DFT results

r²SCAN+D3(BJ) run on Mo (space group Im-3m) finished: density of states within about 0.2 eV of the Fermi energy = 0.567 states/eV per atom, average vF = 8.360 10⁵ m/s, direction-averaged ωp = 8.805 eV, bulk resistivity × MFP, directional mean = 6.128 10⁻¹⁶ Ω m² [experimental value: plasma energy 7.5 eV; Mo (Im-3m): product of resistivity and mean free path 6.2 10⁻¹⁶ Ω m² (film, 295 K, by Fuchs' model, Fuchs-Sondheimer fit of resistivity against thickness)]
r²SCAN+rVV10 run on orthorhombic PtCuAl (space group #44) finished: density of states within about 0.2 eV of the Fermi energy = 0.270 states/eV per atom, average vF = 9.779 10⁵ m/s, direction-averaged ωp = 7.314 eV, bulk resistivity × MFP, directional mean = 9.401 10⁻¹⁶ Ω m²